DFT results

TM gives D022 VPt3 (ferromagnetic (110) sheets with alternating magnetization) a density of states within about 0.4 eV of the Fermi energy of 0.882 states/eV per atom and a maximum spin magnetic moment on a single atom of 0.853 Bohr magnetons. As measured, VPt3 (phase not stated) has an ordered moment of 1 μB (for V, 1.7 K, atomically ordered).

HSE06 predicts that Ca3FeRuO8 (R3m) (on the lattice of Ba3FeRuO8) has a magnetization M of 0.46 Bohr magnetons per atom.

MACE-MPA-0 (machine-learned potential) gives CsSrP (P4/nmm) (in the CsCaP lattice) a bulk modulus B0 of 43 GPa.

PET-MAD-S 1.6 (machine-learned potential) predicts that Cd9Li (Pmmm) has a lowest zone-centre optic mode frequency (negative when imaginary) of 20.97 1/cm.

SOGGA11-X gives InAl5As3Bi3 (P3m1) (in the InAl5As3Sb3 lattice) a theoretical minimum direct energy gap of 1.895 eV.

r2SCAN predicts that USn3 (P4/mmm) (+4.5% biaxial strain parallel to (110)) has a magnetization M of 0.00 Bohr magnetons per atom.

HSE06 gives β-MgMoO4 (C2/m) (+3% uniaxial strain along [100]) a theoretical band gap Eg of 5.32 eV. Experimentally, unstrained MgMoO4 (C2/m) has a band gap of 4.97 eV (single crystal, optical absorption edge).

PET-MAD-S 1.6 (machine-learned potential) gives ZrTi2SnS8 (C2/m) (+4.5% shear strain between [010] and [001]) a strain energy Es of 2.694 meV per atom and a shearing stress of 0.905 GPa.